Simulation summary

Crystal	Space group	System	Functional	Remark	Result	measured
hcp Ru	-	under 4.5 GPa	EAM (force field)	-	frequency of the lowest Γ-point optical mode (negative values denote imaginary frequencies) 150.8 cm⁻¹	-
CsAu	Pm3̄m	-	PBEsol	-	electron effective mass m* 0.21 m_0	-
Hf₄CN₃	Pm3̄m	-	PBE	-	electronic density of states near the Fermi level (within about 0.2 eV) 0.263 states/eV per atom	-
3C-SiC	-	-	LDA	-	average volume per atom 10.2 Å³ per atom	volume 10.35 Å³/atom (diffraction)
WMoGe	R3m	-	PBEsol	-	ΔE_f 0.25 eV/atom	-
rutile RuO₂	-	biaxially strained by -1.5% in the (001) plane	GFN1-xTB (tight binding)	-	average volume per atom 10.3 Å³ per atom	unstrained RuO2 (P42/mnm): volume 10.45 Å³/atom (diffraction)
zinc-blende ZnSe	-	under 1 GPa	GW (G0W0@PBE)	-	computed E_gap 2.46 eV	ZnSe (F-43m) at ambient pressure: band gap 2.58 eV (298 K, direct)
TiP-type ZrAs	-	under 8 GPa	r2SCAN+SOC	-	electronic density of states near the Fermi level (within about 0.2 eV) 0.289 states/eV per atom	-
AlB2-type NbB2	P6/mmm	-1% uniaxial strain along [0001]	LDA	-	electronic density of states near the Fermi level (within about 0.2 eV) 0.325 states/eV per atom; average v_F 8.345 10⁵ m/s	-
rock-salt ZnO	Fm-3m	-	PBEsol	-	bulk modulus K 188 GPa	bulk modulus 202.5 GPa (powder, 300 K, high-pressure X-ray diffraction)
TiS	P6̄m2	-	r2SCAN	doubtful	electronic density of states near the Fermi level (within about 0.2 eV) 0.165 states/eV per atom	-
NiAs-type CoAs	-	-	PBEsol	-	average volume per atom 13.2 Å³ per atom	CoAs (Cmcm): volume 13.43 Å³/atom (diffraction)
TiMoN₂	Imm2	biaxially strained by -1.6% in the (001) plane	r2SCAN+rVV10	-	average volume per atom 9.5 Å³ per atom	-
LaOCl	P4/nmm	under 1.5 GPa	PBEsol	-	electron effective mass m* 0.67 m_0	-
InB₂P₃	I4̄m2	-	PBEsol	-	volumetric mass density 4.147 g/cm³; ⟨d_NN⟩ 2.088 Å; length of lattice vector a 3.420 Å; unit-cell parameter c 15.71 Å; mean bond length between the B site and its 4 nearest neighbours 2.019 Å	-
HfC₂	P6/mmm	-	PW91	-	ΔE_f 0.76 eV/atom	-